First-principles data

We ran r2SCAN+rVV10 on NaPdI3 in P2/m and found that its cell volume per atom is 39 Å³ per atom.
When SnVCl8 in P2/m is calculated with r2SCAN+U+rVV10, the calculated Eg is 1.4 eV.
When NaYHg4O4 in C2/c is calculated with DFT (r2SCAN), the calculated Eg (direct) is 2.22 eV.
When Li2Au3Zn2 in I213 is calculated with DFT (PBE), the total magnetic moment per atom is 0.0 μB/atom.
When V2BrCl7 in Pm is calculated with r2SCAN+U+rVV10, the ρ is 3.00 g/cm3 and the E_hull (compound itself excluded from the hull) is 45 meV atom⁻¹.
We ran DFT (r2SCAN) on TaReTe in F-43m and found that its calculated Eg is 0.0 eV.
When Li3YI6 in C2 is calculated with DFT (r2SCAN), the calculated Eg is 3.6 eV.
We ran DFT (r2SCAN) on FeRhIr in P4mm and found that its ρ is 14.49 g/cm3, its E_hull (compound itself excluded from the hull) is 59 meV atom⁻¹, its cohesive energy (E_coh) is 5.85 eV per atom and its density of states at the Fermi level is 0.76 per eV per atom.
When mercuric sulfate (HgSO4) in C2/c is calculated with DFT (r2SCAN), the ion-clamped dielectric constant (r²SCAN) is 3.17.
We ran DFT (r2SCAN) on BiCu3S3 in R3c and found that its shear modulus G is 19 GPa and its elastic modulus is 51 GPa.
When CaHfO3 in Imma is calculated with DFT (r2SCAN), the total magnetic moment per atom is 0.0 μB/atom.
When FeCr3O4(OH)4 in Cm is calculated with DFT (r2SCAN), the shear modulus G is 106 GPa and the elastic modulus is 263 GPa.
When cesium magnesium phosphate (CsMgPO4) in P21/c is calculated with G0W0 from r2SCAN, before the exciton, the calculated G₀W₀ quasiparticle gap (excitonic effects neglected) is 8.14 eV.
When Li2SiSe3 in Cmc21 is calculated with DFT (r2SCAN), the total magnetic moment per atom is 0.0 μB/atom.
When Y3Fe2Al3O12 garnet is calculated with r2SCAN+U, the enthalpy of formation is -3.2 eV per atom.
We ran PBE0 on Ca6Zr5TiF36 in C2/m and found that its total magnetic moment per atom is 0.0 μB/atom.
When Cu2ZnGa2S5 in C2221 (no spin) is calculated with DFT (r2SCAN), the ρ is 4.35 g/cm3 and the cohesive energy (E_coh) is 3.74 eV per atom.
We ran DFT (r2SCAN) on Sr2VWO6 in I4/m and found that its cell volume per atom is 12 Å³ per atom.
When Fe6NiRh in P4/mmm is calculated with DFT (r2SCAN), the E_hull (compound itself excluded from the hull) is 18 meV atom⁻¹, the cohesive energy (E_coh) is 4.86 eV per atom and the density of states at the Fermi level is 0.65 per eV per atom.
We ran r2SCAN+U on FeICl in I212121 and found that its cell volume per atom is 36 Å³ per atom.
When Na3AuSe2 in R-3c is calculated with DFT (r2SCAN), the bulk modulus B0 is 27 GPa.
When chloryl fluoride (ClO2F) in Cm is calculated with diffusion Monte Carlo on cohesion (with LDA's fixed nodes), the atomisation energy per atom calculated with diffusion QMC is 1.96 eV per atom.
We ran DFT (r2SCAN) on Mn2Ni2SbAs in I-42d and found that its cell volume per atom is 16 Å³ per atom.
When YRe2B6 in Immm is calculated with DFT (PBE), the ρ is 9.59 g/cm3, the E_hull (compound itself excluded from the hull) is 135 meV atom⁻¹, the cohesive energy (E_coh) is 6.78 eV per atom and the density of states at the Fermi level is 0.36 per eV per atom.
When Mn2ZnP2 in P-4m2 is calculated with DFT (r2SCAN), the largest site-resolved magnetic moment is 3.90 μ_B, the net magnetization is 0.00 T and the min(E_non-FM) − EFM is -356 meV per magnetic atom.
When Cs2TlCeI6 in Fm-3m is calculated with r2SCAN+U (remark: the magnetic order is undecided), the largest site-resolved magnetic moment is 1.03 μ_B, the net magnetization is 0.02 T and the min(E_non-FM) − EFM is 0.0 meV per magnetic atom.
We ran r2SCAN+rVV10 on NaScSbBr7 in P-1 and found that its cell volume per atom is 32 Å³ per atom.
When AcPtAl in P213 (compare: elements) is calculated with DFT (PBE), the DFT-PBE atomic volume is 25.92 Å³ per atom and the PBE formation energy is -1.003 eV per atom.
When MgZn3Te4 in I-42m (temperature: 300) is calculated with PET-OMAD, anharmonic (SCPH), on a structure that the potential relaxed and DFT didn't, the minimum static SCPH frequency in the supercell at 300 K with a machine-learning interatomic potential is 27 cm⁻¹, the SCPH static frequency of the lowest cell-doubling phonon at 300 K with an MLIP is 36 cm⁻¹, the static SCPH frequency of the lowest zone-center optical mode (when polar) at 300 K using an MLIP is 49 cm⁻¹, the anharmonicity measure σ^A at 300 K (SCPH, MLIP) is 0.26, the vibrational free energy at 300 K from SCPH with a machine-learned potential is -46.2 meV atom⁻¹ and the dynamical stabilization temperature (SCPH, machine-learned potential) is 0.0 K.
Experimentally, Fe3Se4 (monoclinic Cr3S4 type, C2/m) has an ordered moment of 2.27 μB (powder, for Fe, 4.2 K, neutron diffraction). We ran DFT (r2SCAN) on triiron tetraselenide (Fe3Se4) in I-42m and found that its largest site-resolved magnetic moment is 3.49 μ_B.
We ran hybrid DFT (HSE06) on SrRuH3 in Pm-3m and found that its calculated Eg is 0.0 eV.
We ran hybrid DFT (HSE06) on HfTeSe in P3m1 and found that its calculated Eg (direct) is 1.35 eV.